copper silver sulfide (AgCuS) [No. 63], -3% biaxial strain in the (001) plane | SevenNet-0 (machine-learned potential) | energy relative to the unstrained cell 15.08 meV/atom | mean in-plane stress, positive in tension -4.244 GPa
lead ferrotantalate (Pb₂FeTaO₆) [No. 25] | PBEsol+DMFT (remark: not the ground state) | calculated band gap 1.59 eV
ScTaCo₄Ga₂ [No. 187] | HSE | calculated band gap 0.00 eV
Hg₃Zn₂Se₅ [No. 8], +2% uniaxial strain along [100] | r²SCAN (remark: doubtful: the gap is so narrow that the bands may be crossed or inverted) | calculated band gap 0.06 eV
VRhAuZn [No. 119] | LDA (remark: doubtful: it includes the strain energy of another functional's geometry) | formation energy -0.21 eV/atom
In₄GaScP₆ [No. 25] | vdW-DF | hole mass (harmonic mean over directions) 0.334 m_e
Cs2Rb2Au2PAs [Pm], on the lattice of Cs2Rb2Ag2PAs | GGA-PBEsol | hole mass (harmonic mean over directions) 1.221 m_e
chalcopyrite CuBS₂, +1.12% shear strain between [110] and [001] | GLLB-SC | calculated band gap 3.09 eV; vs measured: CuBS2 (I-42d): optical gap 3.61 eV (at an unstated temperature, by diffuse reflectance, on a powder)
ScMnIr₄ [No. 216], on the lattice of ScMnNi4 | r²SCAN | mean distance to the nearest neighbour 2.516 Å | mean distance from the Ir site to its 6 nearest neighbours 2.381 Å
Sb2O3 [P-421c] | HSE | calculated band gap 3.34 eV; vs measured: Sb2O3 (phase not stated): band gap 4.2 eV
LaPd₆Bi [No. 123] | GGA-PBEsol | density of states within about 0.2 eV of the Fermi level 0.288 states/eV per atom | shear modulus (Hill average) 49.56 GPa | Young's modulus (Hill average) 133.2 GPa | elastic constant C11 198.1 GPa | elastic constant C12 108.2 GPa | elastic constant C13 118.7 GPa
Gd₄Fe₃CoSi₄ [No. 121] | GGA-PBEsol | formation energy -0.73 eV/atom